Simulation summary

crystal, symmetry, case, expt., theory, result
RhCo2, P-6m2, "Au_Co (site 3 of 5), 12.5% Au", -, GGA-PBE, lattice constant a 2.662 Å; lattice constant c 25.39 Å; mean distance from the doped site to its 12 nearest neighbours 2.774 Å; change in volume per atom 5.315 %
TaWS2Se2, P3m1, -, -, PBE+D3(BJ), lattice constant a 3.290 Å; lattice constant c 12.38 Å
hcp Os, -, "Ru_Os, 1 in 36", -, GGA-PBEsol, lattice constant a 2.726 Å; lattice constant c 4.314 Å; mean distance from the doped site to its 12 nearest neighbours 2.697 Å; change in volume per atom -0.111 %
Al4PAs2Sb, P-42m, -, -, r²SCAN, lattice constant a 5.754 Å; lattice constant c 5.748 Å
orthorhombic LaTaO4, -, -, "a = 3.948, b = 14.688, c = 5.679 Å (diffraction, on the paper's own axes)", r²SCAN, lattice constant a 3.956 Å; lattice constant b 14.73 Å; lattice constant c 5.646 Å
B3 AlP, -, "Cd_Al, 1 in 27", -, GGA-PBE, lattice constant a 5.521 Å; mean distance from the doped site to its 4 nearest neighbours 2.534 Å; change in volume per atom 0.782 %
HfZr2S6, P-3m1, "Bi substituting for Hf, 1 in 4", -, r²SCAN+D3(BJ), lattice constant a 3.680 Å; lattice constant c 17.56 Å; mean distance from the doped site to its 6 nearest neighbours 2.677 Å; change in volume per atom 1.617 %
TiSiC2, P63mc, "N_C (next to 1 Si and 3 Ti), 1 in 16", -, GGA-PBE, lattice constant a 3.229 Å; lattice constant c 10.41 Å; mean distance from the doped site to its 4 nearest neighbours 1.941 Å; change in volume per atom -0.546 %
PtPdSi2, P21/m, -, -, GGA-PBEsol, lattice constant a 5.545 Å; lattice constant b 3.551 Å; lattice constant c 5.984 Å; density 10.08 g/cm³; mean distance to the nearest neighbour 2.426 Å; β of the conventional cell 90.14 °
BaMnGe, P4/nmm, -, "a = 4.5, c = 7.92 Å (diffraction)", DFT-LDA, lattice constant a 3.946 Å; lattice constant c 9.985 Å
PdPtSTe, Pmm2, "Sb_Te, 12.5% Sb", -, GGA-PBEsol, lattice constant a 3.569 Å; lattice constant b 3.707 Å; lattice constant c 6.588 Å; mean distance from the doped site to its 4 nearest neighbours 2.533 Å; change in volume per atom -1.274 %
RbLaAl2As2, Pm, "Pb_As (3-fold site), 1 in 8", -, GGA-PBE, lattice constant a 5.603 Å; lattice constant b 4.108 Å; lattice constant c 9.051 Å; mean distance from the doped site to its 3 nearest neighbours 2.932 Å; change in volume per atom 1.080 %
IrO2, Pa-3, "P substituting for O, 12.5% P", -, r²SCAN, lattice constant a 5.030 Å; change in volume per atom 7.536 %
BaSrTiZrO6, F-43m, "N_O, 8.33% N", -, GGA-PBEsol, lattice constant a 8.116 Å; mean distance from the doped site to its 2 nearest neighbours 2.068 Å; change in volume per atom 0.660 %
K6ZnSe4, P63mc, -, -, GGA-PBE, lattice constant a 10.28 Å; lattice constant c 8.016 Å; density 2.787 g/cm³; mean distance to the nearest neighbour 2.972 Å; mean distance from K to its 9 nearest neighbours 3.575 Å
Ge3Si7, Cm, "Ga_Si (site 6 of 7), 1 in 21", -, GGA-PBE, lattice constant a 6.831 Å; lattice constant b 3.947 Å; lattice constant c 16.17 Å; mean distance from the doped site to its 4 nearest neighbours 2.439 Å; change in volume per atom 0.620 %